Computed values

| Compound | Space group | Functional | Remark | Volume per atom [Å3/atom] | expt. |
|---|---|---|---|---|---|
| MgNi4P2 | R-3m | r²SCAN | - | 12.5 | - |
| NiBiO4 | I41md | PBEsol | - | 11.6 | - |
| ordered Zn0.5Cd0.25Hg0.25Te0.75Se0.25 | Cm | Stillinger-Weber (force field) | - | 29.4 | - |
| Mg4Zn3 | P63/m | PBEsol | - | 18.0 | - |
| Pb3SnO6 | R-3 | PBEsol | - | 14.4 | - |
| cubic diamond (carbon) | - | r2SCAN-L | - | 5.7 | volume = 5.67 Å³/atom (323 K, diffraction) |
| ScHfRuIr | Imm2 | r²SCAN | - | 16.7 | - |
| BaNiPdP4 | I-4m2 | HSE06 | - | 18.5 | - |
| ordered Cs0.5Rb0.5CdSb0.5As0.5 | Imm2 | MACE-MPA-0 (machine-learned potential) | - | 35.3 | - |
| K6O2Se | P-31m | MACE-MPA-0 (machine-learned potential) | - | 33.1 | - |
| GdY3Sc4O12 | Pm | HSE06 | - | 12.3 | - |
| KNaO | Cmmm | HSE06 | - | 20.8 | - |
| NaZnHgGaO4 | I-4 | r2SCAN0 | - | 13.4 | - |
| Ca3Ag2F8 | P2/m | r²SCAN | - | 18.1 | - |
| PtSSe | C2/m | HSE06+D3 | - | 19.7 | - |
| ordered CdSe0.25S0.5Te0.25 | Cm | PBEsol | - | 27.8 | - |
| CaGa4 | I4/mmm | r²SCAN | - | 19.9 | - |
| LaRuFeP2 | I-4m2 | PBEsol | - | 16.3 | - |
| Ba2AuCu | R3m | LDA | - | 33.9 | - |
| TiAsS4 | P2/m | r2SCAN+D3(BJ) | - | 19.8 | - |
| RuCo2Cu2Al5 | Amm2 | HSE12s | doubtful | 13.0 | - |
| La3Au4Sn2 | C2/m | r²SCAN | - | 25.5 | - |
| FeNi6 | R-3 | r2SCAN+rVV10 | - | 10.6 | - |
| ordered W0.5Mo0.5Ge2 | Cmmm | r²SCAN | - | 15.0 | - |